First-principles data

When MgNi2P2 (magnesium nickel phosphide) [I4/mmm] is calculated with r2SCAN, the E_form is -0.59 eV per atom.
We ran r2SCAN+D4 on chalcostibite CuSbS2 and found that its E_form is -0.33 eV per atom. When it is measured, the formation enthalpy is -126.9 kJ/mol (powder, 298 K, EMF with a Cu+ solid electrolyte).